Computed values

## SiO2 in P6222
MACE-MPA-0 (machine-learned potential) results
volume: 14.0 Å³ per atom
experimental value: volume = 13.23 Å³/atom (diffraction)

## ScAg2 in I4/mmm
PET-OMAD-S (machine-learned potential) results
volume: 18.0 Å³ per atom

## ordered W0.5Mo0.5Te2 in P-6m2
rVV10 results
volume: 26.6 Å³ per atom

## zinc-blende GaN
PBEsol results
volume: 11.4 Å³ per atom
experimental value: GaN (P63mc): volume = 11.52 Å³/atom (diffraction)

## ordered PbSe0.25S0.75 in Pm-3m
PET-OMAD-S (machine-learned potential) results
volume: 26.4 Å³ per atom

## LaCuOS in P4/nmm
PBE results
volume: 17.1 Å³ per atom
experimental value: volume = 17.00 Å³/atom (diffraction)

## AgSbSeTe in P3m1
MACE-MPA-0 (machine-learned potential) results
volume: 27.1 Å³ per atom

## InGa2Al2P2As3 in Pm
PBEsol results
volume: 22.7 Å³ per atom

## InGa2AlSb4 in Cm
PBE results
volume: 31.6 Å³ per atom

## GeSb2Se4 in R3m
rev-vdW-DF2 results
volume: 26.0 Å³ per atom

## WMoGeSi3 in Pm
optB88-vdW results
volume: 14.3 Å³ per atom

## MgCu2O3 in Pmmn
MACE-MPA-0 (machine-learned potential) results
volume: 10.4 Å³ per atom
experimental value: volume = 9.94 Å³/atom (diffraction)